Computed values

Within HSE06+D3(BJ), a 2D slab of gallium selenide [C2/m, no. 12] (2L) is found to have a theoretical band gap of 2.57 eV. In the lab, GaSe (trilayer, P-6m2) shows a band gap of 2.3 eV (few layers, film, 3 layers, scanning tunnelling spectroscopy).

A (010)-oriented surface of Ba2In2Bi2P (barium indium bismuth phosphide) [C2/m, no. 12] (t_film = 6.5 Å) was studied in DFT (PBEsol), where its theoretical band gap equals 0.00 eV.